{"formula": "Na2Al2STeSe2", "sg": "C2", "xc": "PET-MAD-S 1.6 (machine-learned potential)", "cell volume per atom [Å³ per atom]": 26.9}
{"formula": "hexagonal CrNiP", "sg": "P-62m", "xc": "SCAN+rVV10", "cell volume per atom [Å³ per atom]": 11.7}
{"formula": "tetragonal VPt", "sg": "P4/mmm", "case": "ε_biax = +2% in the (001) plane", "xc": "WC", "cell volume per atom [Å³ per atom]": 14.2, "experiment": "unstrained VPt (P4/mmm): volume 14.08 Å³/atom (diffraction)"}
{"formula": "monoclinic LaHTeSe", "sg": "Pm", "xc": "HSE06+D3", "cell volume per atom [Å³ per atom]": 27.0}
{"formula": "orthorhombic CuSi", "sg": "Immm", "case": "at a pressure of 2.5 GPa", "xc": "r2SCAN+rVV10", "cell volume per atom [Å³ per atom]": 13.4}
{"formula": "CaCl2-type GeO2", "sg": "Pnnm", "case": "at a pressure of 4.5 GPa", "xc": "r2SCAN", "cell volume per atom [Å³ per atom]": 9.1, "experiment": "GeO2 (P42/mnm) at ambient pressure: volume 9.20 Å³/atom (diffraction)"}
{"formula": "triclinic InTeI", "sg": "P-1", "xc": "r2SCAN+D3(BJ)", "cell volume per atom [Å³ per atom]": 39.3, "experiment": "InTeI (P21/c): volume 38.96 Å³/atom (diffraction)"}
{"formula": "monoclinic ZnAl2SeS3", "sg": "Cm", "xc": "r2SCAN", "cell volume per atom [Å³ per atom]": 21.5}
{"formula": "CaRhCoP2", "sg": "I-4m2", "xc": "LDA", "cell volume per atom [Å³ per atom]": 14.1}
{"formula": "Ga4BP4Sb", "sg": "R3m", "case": "at 9 GPa", "xc": "r2SCAN+SOC", "cell volume per atom [Å³ per atom]": 18.3}
{"formula": "AlInPSb", "sg": "Cm", "xc": "r2SCAN", "cell volume per atom [Å³ per atom]": 27.0}
{"formula": "Zr3Ge3N8", "sg": "R-3m", "xc": "r2SCAN", "cell volume per atom [Å³ per atom]": 11.9}